DFT results

Compound & Space group & System & Method & Remark & Result & experimental value \\
\hline
BaMgAuZn intermetallic & R3m & (11-20)-oriented surface, 9.4-Å-thick slab & HSE12s+SOC & - & density of states within about 0.2 eV of the Fermi level 0.588 states/eV per atom & - \\
PtPd2Au & R-3m & - & PBEsol & - & volume 15.2 Å³/atom & - \\
La4Ni3Sb8 & P-4m2 & neutral Sb vacancy (site 3 of 4), 30-atom cell, from the pure elements & PBEsol & doubtful & formation energy 2.88 eV & - \\
rhombohedral LaAlO3 & - & Hg replacing Al (Hg_Al), 1 of 14 replaced & r²SCAN & - & lattice constant a 5.431 Å; lattice constant c 13.19 Å; mean distance from the doped site to its 6 nearest neighbours 2.150 Å; change in volume per atom 2.977 % & - \\
manganese iron cobalt germanide Mn3Fe2Co6Ge & Imm2 & - & PET-OMat-S (machine-learned potential) & - & transverse speed of sound in a polycrystal 3.293 km/s; elastic Debye temperature 480.4 K & - \\
Zr4Ag & I4/mmm & - & r²SCAN & doubtful: it includes the strain energy of another functional's geometry & formation energy -0.03 eV/atom & - \\
CdHg2Zn2Se5 & R3m & (11-20) surface, 8.4 Å film & HSE06 & - & mean distance to the nearest neighbour 2.513 Å; distance between the film's outermost nuclei 7.102 Å; shortest distance between two atoms 2.399 Å & - \\
rubidium yttrium thallium chloride RbYTl2Cl6 & R3 & neutral Tl vacancy (V_Tl) (site 2 of 2), 30-atom cell, μi = μi(pure element) & PET-OMat-S (machine-learned potential) & - & formation energy 2.17 eV & - \\
chalcopyrite MgSnSb2 & - & - & HSE06 & - & calculated smallest direct gap 0.980 eV & - \\
Mg2CdAg3Cu2 intermetallic & C222 & - & PBEsol & - & density of states within about 0.4 eV of the Fermi level 0.292 states/eV per atom; energy of mixing from MgAg2Cu and MgCd2Cu in the I4/mmm structure -12.13 meV/atom & - \\
LaYNiCu intermetallic & Amm2 & (010)-oriented surface, 11.3-Å-thick slab & r²SCAN & - & mean distance to the nearest neighbour 2.717 Å; distance between the film's outermost nuclei 9.530 Å; shortest distance between two atoms 2.550 Å & - \\
FeGa3 intermetallic & P42/mnm & Bi replacing Ga (Bi_Ga) (3-fold site), 1 of 24 replaced & LDA & - & calculated gap between filled and empty levels 0.124 eV & - \\
indium tin chromium fluoride InSnCrF6 & P3 & - & LDA+U & - & net magnetic moment 0.33 μB/atom & - \\
TaNi6Cu5 intermetallic & P2/m & (001)-oriented surface, 6.1-Å-thick slab & HSE06 & doubtful & density of states within about 0.2 eV of the Fermi level 0.384 states/eV per atom & - \\
Ti2NbIn intermetallic & Fm-3m & (110)-oriented surface, 9.2-Å-thick slab & r²SCAN & - & surface energy 1.86 J/m2 & - \\
IrRhCoCu intermetallic & P3m1 & (11-20)-oriented surface, 6.6-Å-thick slab & HSE06 & doubtful: it includes the strain energy of another functional's geometry & surface energy 2.07 J/m2 & - \\
Si5GeSn4 & I-4m2 & neutral Si vacancy (site 1 of 3), 30-atom cell, from the pure elements & r²SCAN & - & formation energy 1.96 eV & - \\
spinel Mg2GeO4 & - & P replacing O (P_O), 1 of 32 replaced & r²SCAN & - & net spin moment of the cell 1 μB; largest spin moment on one atom 0.390 μB & - \\
β-MoSi2 & P6222 & - & TASK & - & calculated gap between filled and empty levels 0.191 eV & - \\
Pt3Cu5 & R-3m & - & r²SCAN & - & density of states within about 0.4 eV of the Fermi level 0.486 states/eV per atom & - \\
titanium nitride Ti2N & P-3m1 & Se replacing N (Se_N), 1 of 9 replaced & OFR2 & doubtful: it includes the strain energy of another functional's geometry & substitution energy 4.20 eV & - \\
LaIrRhO6 & P312 & - & PBEsol & not the ground state & volume 13.3 Å³/atom & - \\
platinum niobium selenide PtNb2Se6 & C2/m & two-dimensional structure, 1L nanosheet & rVV10 & - & cleavage energy 0.46 J/m2 & - \\
LuSc3H4O4Se4 & Cm & - & BEEF-vdW & - & hole mass (harmonic mean over directions) 0.691 m_e & - \\
KO3I & P21/m & - & PET-MAD-S 1.6 (machine-learned potential) & - & volume 19.2 Å³/atom & KO3I (P1): volume 17.76 Å³/atom (diffraction) \\
Al2BAs3 & I-4m2 & (100) surface, 3.8 Å film & PBEsol & - & surface energy 0.66 J/m2 & - \\
AgH3NBr(010) surface & P21/m & 11.8-Å-thick slab & rev-vdW-DF2 & doubtful: it includes the strain energy of another functional's geometry & surface energy 0.18 J/m2 & - \\
ordered ZrSe0.5Te1.5 & Pm & - & HSE06+D3(BJ) & - & calculated band gap 0.00 eV & - \\
titanium fluoride TiF2 & Fm-3m & - & PBEsol & - & volume 11.0 Å³/atom & volume 11.42 Å³/atom (diffraction) \\
TaCu5 & P4/mmm & (101) surface, 7.8 Å film & r²SCAN & - & density of states within about 0.2 eV of the Fermi level 0.424 states/eV per atom & - \\
K4Ag2SbBi & Amm2 & - & PET-OMAD-S (machine-learned potential) & - & formation energy -0.34 eV/atom & - \\
zirconium aluminum silicide ZrAl2Si & I4/mmm & - & r²SCAN & - & formation energy -0.48 eV/atom & - \\